compound  symmetry  case  theory  remark  result  expt.
AuAl₃  Fm3̄m  lattice fixed to that of AuGa₃  r2SCAN  doubtful  D(E) averaged from about 0.2 eV below to about 0.2 eV above E_F 0.334 states/eV per atom  -
GeSi3C6  Cm  +2% biaxial strain in the (001) plane, other dimensions held  AM05  -  D(E) averaged from about 0.2 eV below to about 0.2 eV above E_F 0.162 states/eV per atom  -
TaNbP2  Imm2  -  PET-OMat-S (machine-learned potential)  -  B_0 197 GPa  -
B₃N₂P  P3m1  -  PBEsol  -  D(E) averaged from about 0.2 eV below to about 0.2 eV above E_F 0.063 states/eV per atom  -
AlCu  R3̄m  -  PBE+rVV10L  -  D(E) averaged from about 0.2 eV below to about 0.2 eV above E_F 0.331 states/eV per atom; mean magnitude of the group velocity on the Fermi surface 9.414 10⁵ m/s  -
O3-LiNiO₂  -  -  PBEsol  -  D(E) averaged from about 0.2 eV below to about 0.2 eV above E_F 0.611 states/eV per atom; mean magnitude of the group velocity on the Fermi surface 1.595 10⁵ m/s; spin polarization around the Fermi energy 99.95 %; maximum local spin moment 0.766 μB  -
ordered CsCdCl₁.₅Br₁.₅  P6̄m2  -  LDA  doubtful: it includes the strain energy of another functional's geometry  ΔE_f -1.76 eV/atom  -
AlSb₂PTe₅  P3̄m1  ordered P3̄m1 structure with 0% unlike-atom pairs  LDA  doubtful: it includes the strain energy of another functional's geometry  ΔE_f -0.05 eV/atom  -
Li₂SrSnS₄  I4̄2m  at p = 1 GPa  PBEsol  -  volume per atom 21.1 Å³/atom  Li2SrSnS4 (I-42m) at ambient pressure: volume = 21.94 Å³/atom (296 K, diffraction)
SnO2  P3221  -  PW91  -  volume per atom 17.0 Å³/atom  SnO2 (P42/mnm): volume = 11.97 Å³/atom (diffraction)
orthorhombic Sr₂Si  Pnma  (010)-plane biaxial strain: -0.75%  PBE  -  elastic strain energy 0.867 meV atom⁻¹; average in-plane stress (σ_xx + σ_yy)/2 (tensile > 0) -0.394 GPa  -
CoPd  Pmm2  spins alternating (010) planes  PBEsol  -  D(E) averaged from about 0.2 eV below to about 0.2 eV above E_F 1.786 states/eV per atom; spin polarization around the Fermi energy -11.62 %; maximum local spin moment 1.778 μB; relative energy (reference: run with ferromagnetic initial moments) 223.0 meV per Co atom  CoPd (alloy, Fm-3m): ordered moment = 2 μB (for Co, neutron diffuse scattering)